| compound | space group | system | method | remark | ω_max(Γ) [1/cm] | expt. |
|---|---|---|---|---|---|---|
| SiSe2 | P41212, No. 92 | - | PBEsol | without LO-TO splitting | 460 | SiSe2 (bulk chain structure of edge-sharing tetrahedra, Ibam): highest zone-centre phonon 515 cm⁻¹ (Raman) |
| intermetallic Ni3PdIn2 | P-6m2, No. 187 | - | PBEsol | without LO-TO splitting | 286 | - |
| ZnO | F-43m | at 1.5 GPa | PBEsol | without LO-TO splitting | 394 | ZnO (P63mc) at ambient pressure: highest zone-centre phonon 551.7 cm⁻¹ (single crystal, 10 K, inelastic neutron scattering) |
| delafossite ScCuO2 | R-3m, No. 166 | - | PET-OMAD-S (machine-learned potential) | without LO-TO splitting | 686 | - |
| Pd2Si | Fm-3m | - | PET-OMAD-S (machine-learned potential) | without LO-TO splitting | 320 | - |
| HfMoCN | P3m1 | - | PET-OMAD-S (machine-learned potential) | without LO-TO splitting | 706 | - |
| intermetallic TiCu2Ga | Fm-3m, No. 225 | - | PBEsol | without LO-TO splitting | 249 | - |
| intermetallic TaMo2 | P-3m1, No. 164 | - | PET-MAD-S 1.6 (machine-learned potential) | without LO-TO splitting | 191 | - |
| Ga2PSb | P-4m2, No. 115 | - | PBEsol | without LO-TO splitting | 320 | - |
| Ti2RuMo | P4/mmm | - | r2SCAN | without LO-TO splitting | 331 | - |
| Ca2AsI | R-3m | - | PBEsol | without LO-TO splitting | 230 | - |
| alpha-Ti | - | under biaxial strain of -1.6% in the (0001) plane | PBEsol | without LO-TO splitting | 197 | - |
| AgAuSn2 | P-3m1 | - | MACE-MPA-0 (machine-learned potential) | without LO-TO splitting | 151 | - |
| TaNbMoC2 | R3m | - | PET-OMat-S (machine-learned potential) | without LO-TO splitting | 628 | - |
| HfTiCN | P4/mmm, No. 123 | - | r2SCAN | without LO-TO splitting | 638 | - |
| CdPbSe2 (cadmium lead selenide) | P-4m2, No. 115 | - | PET-MAD-S 1.6 (machine-learned potential) | without LO-TO splitting | 155 | - |